First-principles data

[DFT-LDA] AgYTe2 in No. 160: formation enthalpy = -0.62 eV per atom
[r²SCAN] YbWO4 in No. 65: formation enthalpy = -2.70 eV per atom
[SCAN+rVV10] ScSbS2F2 in No. 31: formation enthalpy = -2.20 eV per atom
[DFT-LDA] Sc2SnS4 in No. 166 (remark: doubtful: it includes the strain energy of another functional's geometry): formation enthalpy = -0.96 eV per atom
[r²SCAN] YAgPb2S4 in No. 10: formation enthalpy = -1.08 eV per atom
[r2SCAN+D3(BJ)] Ba2AuAs in R3m (remark: doubtful: it includes the strain energy of another functional's geometry): formation enthalpy = -1.03 eV per atom
[DFT-LDA] Mg2Pb5S4Se3 in No. 160 (remark: doubtful: it includes the strain energy of another functional's geometry): formation enthalpy = -0.80 eV per atom
[PET-OMat-S (machine-learned potential)] NiCu2Sn in No. 38: formation enthalpy = -0.06 eV per atom; vs expt.: NiCu2Sn (alloy, Fm-3m): formation enthalpy -56.39 kJ/mol, or -0.1461 eV/atom (298 K, tin solution drop calorimetry)
[HSE] LaRu2Ga2C in No. 123: formation enthalpy = -0.55 eV per atom
[HSE] W6B3C in No. 38: formation enthalpy = -0.04 eV per atom
[HSE] RaAgSF in P4/nmm: formation enthalpy = -2.10 eV per atom
[GGA-PBEsol] BeHgZn2Te4 in No. 115: formation enthalpy = -0.29 eV per atom
[PET-OMat-S (machine-learned potential)] ScAgTe2 in No. 156: formation enthalpy = -0.77 eV per atom
[HSE] MoRh2 in No. 194: formation enthalpy = -0.09 eV per atom
[GGA-PBEsol] Zr3InN in No. 47: formation enthalpy = -0.98 eV per atom
[DFT-LDA] Zr3CN in No. 155 (remark: doubtful: it includes the strain energy of another functional's geometry): formation enthalpy = -1.33 eV per atom